Computed values

Formula; Symmetry; Functional; Result; lab value
ZrScFePd; I4/mmm, tetragonal; HSEsol; "DOS within ~0.4 eV of E_F 0.538 states/eV per atom; spin polarization around the Fermi energy -0.75 %; largest atomic spin magnetic moment 2.736 μ_B"; -
Zn4Cu4As3P; I4mm, tetragonal; LDA; DOS within ~0.4 eV of E_F 0.252 states/eV per atom; -
Ti4RuPtSi4; C2/m; r2SCAN; "DOS within ~0.4 eV of E_F 0.683 states/eV per atom; highest phonon frequency at q = 0 for the cell used in the calculation 510.1 cm^-1; mixing energy relative to Ti2RuSi2 and Ti2PtSi2 in the Immm structure 4.300 meV atom⁻¹"; -
L10 CoPt; P4/mmm, tetragonal; PBEsol; "DOS within ~0.4 eV of E_F 1.174 states/eV per atom; spin polarization around the Fermi energy -53.28 %; largest atomic spin magnetic moment 1.854 μ_B"; ordered moment = 1.7 μB (for Co, on a powder)